{"compound": "MgAgAs-type ErPdSb", "method": "revPBE", "a-axis lattice constant [angstrom]": 6.605, "experiment": "a = 6.472 Å (single crystal, single-crystal X-ray diffraction)"}
{"compound": "layered perovskite O4RuSr2", "method": "PBE0", "a-axis lattice constant [angstrom]": 3.874, "unit-cell parameter c [angstrom]": 12.701, "experiment": "a = 3.873, c = 12.745 Å (K2NiF4 type)"}
{"compound": "Ta2AlC MAX phase", "space_group": "P63/mmc", "method": "BLYP", "a-axis lattice constant [angstrom]": 3.136, "unit-cell parameter c [angstrom]": 13.992, "experiment": "a = 3.07, c = 13.8 Å (MAX phase)"}
{"compound": "GaKSe4Sn", "space_group": "I222", "method": "SCAN", "a-axis lattice constant [angstrom]": 6.450, "unit cell dimension b [angstrom]": 8.254, "unit-cell parameter c [angstrom]": 8.247}
{"compound": "KCN", "space_group": "Pmmn", "method": "B3LYP", "a-axis lattice constant [angstrom]": 4.270, "unit cell dimension b [angstrom]": 6.255, "unit-cell parameter c [angstrom]": 5.326, "experiment": "a = 4.187 Å (45 K, time-of-flight neutron powder diffraction, on the paper's own axes)"}
{"compound": "HoIr", "space_group": "Pm-3m", "method": "revPBE+D3", "a-axis lattice constant [angstrom]": 3.360, "experiment": "a = 3.383 Å (CsCl type)"}
{"compound": "Ni3P", "space_group": "I-4", "method": "revPBE", "a-axis lattice constant [angstrom]": 9.007, "unit-cell parameter c [angstrom]": 4.409, "experiment": "a = 8.94, c = 4.4 Å (Fe3P type)"}
{"compound": "LaPt", "space_group": "Cmcm", "method": "AM05", "a-axis lattice constant [angstrom]": 3.934, "unit cell dimension b [angstrom]": 10.974, "unit-cell parameter c [angstrom]": 4.506, "experiment": "a = 3.974, b = 11.037, c = 4.558 Å (on the paper's own axes)"}
{"compound": "Cu2S4SnZn", "space_group": "I-4", "method": "vdW-DF2", "a-axis lattice constant [angstrom]": 5.637, "unit-cell parameter c [angstrom]": 11.256, "experiment": "a = 5.455, c = 10.88 Å (single crystal, X-ray diffraction)"}
{"compound": "AgBiP2Se6", "space_group": "R-3", "method": "PBE0", "a-axis lattice constant [angstrom]": 6.711, "unit-cell parameter c [angstrom]": 44.676, "experiment": "a = 6.644, c = 39.636 Å (powder X-ray diffraction)"}
{"compound": "Ba2ZnV2O8", "space_group": "P21/c", "method": "BEEF-vdW", "a-axis lattice constant [angstrom]": 8.143, "unit cell dimension b [angstrom]": 16.462, "unit-cell parameter c [angstrom]": 6.237, "∠(a, c) [degrees]": 90.35}
{"compound": "rock-salt CsH", "space_group": "Fm-3m", "method": "LDA", "a-axis lattice constant [angstrom]": 6.096, "experiment": "a = 6.39 Å (powder, 300 K)"}
{"compound": "hcp Zr", "method": "r2SCAN+D4", "a-axis lattice constant [angstrom]": 3.240, "unit-cell parameter c [angstrom]": 5.146, "experiment": "a = 3.23, c = 5.15 Å (hcp, polycrystal, 97.6% purity, textured)"}
{"compound": "tetragonal O4PTb", "method": "r2SCAN", "a-axis lattice constant [angstrom]": 6.923, "unit-cell parameter c [angstrom]": 6.042, "experiment": "a = 6.932, c = 6.061 Å (xenotime, single crystal, single-crystal X-ray diffraction)"}
{"compound": "klockmannite CuSe", "space_group": "P6_3/mmc", "method": "PBE", "a-axis lattice constant [angstrom]": 4.026, "unit-cell parameter c [angstrom]": 17.555, "experiment": "a = 3.94, c = 17.26 Å (hexagonal)"}
{"compound": "AuGeY", "space_group": "P6_3mc", "method": "r2SCAN0", "a-axis lattice constant [angstrom]": 4.415, "unit-cell parameter c [angstrom]": 7.336, "experiment": "a = 4.406, c = 7.301 Å (single crystal, 295 K, single-crystal X-ray diffraction)"}
{"compound": "β-Cl4Se", "method": "SCAN", "a-axis lattice constant [angstrom]": 16.591, "unit cell dimension b [angstrom]": 10.028, "unit-cell parameter c [angstrom]": 14.940, "∠(a, c) [degrees]": 116.56}
{"compound": "chalcopyrite CuGaTe2", "method": "r2SCAN+rVV10", "a-axis lattice constant [angstrom]": 6.002, "unit-cell parameter c [angstrom]": 11.954, "experiment": "a = 6.013, c = 11.93 Å (chalcopyrite, 298 K)"}
{"compound": "CeRhAs", "space_group": "Pnma", "method": "rev-vdW-DF2", "a-axis lattice constant [angstrom]": 7.474, "unit cell dimension b [angstrom]": 4.368, "unit-cell parameter c [angstrom]": 7.298, "experiment": "a = 7.535, b = 4.308, c = 7.365 Å (diffraction, on the paper's own axes)"}
{"compound": "hcp Sc", "space_group": "P63/mmc", "method": "HSE06", "a-axis lattice constant [angstrom]": 3.294, "unit-cell parameter c [angstrom]": 5.340, "experiment": "a = 3.31, c = 5.25 Å (hcp (A3))"}
{"compound": "AuCu3-type LuPt3", "method": "r2SCANh", "a-axis lattice constant [angstrom]": 4.043, "experiment": "a = 4.027 Å (X-ray powder diffraction)"}
{"compound": "ottemannite Sn2S3", "space_group": "Pnma", "method": "BEEF-vdW", "a-axis lattice constant [angstrom]": 9.321, "unit cell dimension b [angstrom]": 3.820, "unit-cell parameter c [angstrom]": 14.661, "experiment": "a = 8.864, b = 3.747, c = 14.02 Å (diffraction, on the paper's own axes)"}
{"compound": "MnNi", "space_group": "P4/mmm", "method": "OFR2", "a-axis lattice constant [angstrom]": 2.534, "unit-cell parameter c [angstrom]": 3.527, "experiment": "a = 2.61, c = 3.49 Å (diffraction)"}
{"compound": "A15 Cr3Ga", "method": "revPBE", "a-axis lattice constant [angstrom]": 4.617, "experiment": "a = 4.64 Å (Cr3Si type)"}
{"compound": "GaLiSe2", "space_group": "Pna2_1", "method": "BEEF-vdW", "a-axis lattice constant [angstrom]": 6.995, "unit cell dimension b [angstrom]": 8.338, "unit-cell parameter c [angstrom]": 6.698, "experiment": "a = 6.832, b = 8.237, c = 6.535 Å (diffraction, on the paper's own axes)"}
{"compound": "K4Si23", "space_group": "Pm-3n", "method": "vdW-DF-cx", "a-axis lattice constant [angstrom]": 10.284, "experiment": "a = 10.3 Å (single crystal)"}
{"compound": "orthorhombic perovskite AgNbO3", "space_group": "Pbcm", "method": "r2SCAN+D4", "a-axis lattice constant [angstrom]": 5.554, "unit cell dimension b [angstrom]": 5.616, "unit-cell parameter c [angstrom]": 15.552, "experiment": "a = 5.547, b = 5.604, c = 15.642 Å (polycrystal, 295 K, on the paper's own axes)"}
{"compound": "K3B6O10Cl", "space_group": "R3m", "method": "vdW-DF-cx", "a-axis lattice constant [angstrom]": 10.113, "unit-cell parameter c [angstrom]": 8.836, "experiment": "a = 10.062, c = 8.836 Å (X-ray diffraction)"}
{"compound": "DyFeO3 orthoferrite", "method": "HSE06+D3", "a-axis lattice constant [angstrom]": 5.552, "unit cell dimension b [angstrom]": 7.541, "unit-cell parameter c [angstrom]": 5.229, "experiment": "a = 5.596, b = 7.629, c = 5.301 Å (293 K, diffraction, on the paper's own axes)"}
{"compound": "CdGeP2 chalcopyrite", "method": "BLYP", "a-axis lattice constant [angstrom]": 5.911, "unit-cell parameter c [angstrom]": 11.226, "experiment": "a = 5.741, c = 10.775 Å (chalcopyrite, 298 K)"}
{"compound": "RhSi", "space_group": "P2_1/c", "method": "r2SCAN", "a-axis lattice constant [angstrom]": 4.562, "unit cell dimension b [angstrom]": 4.565, "unit-cell parameter c [angstrom]": 5.588, "∠(a, c) [degrees]": 114.83, "experiment": "a = 4.589, b = 4.573, c = 5.524 Å (powder, on the paper's own axes)"}
{"compound": "scheelite GeO4Zr", "method": "B3LYP", "a-axis lattice constant [angstrom]": 4.900, "unit-cell parameter c [angstrom]": 10.688, "experiment": "a = 4.866, c = 10.55 Å (X-ray diffraction)"}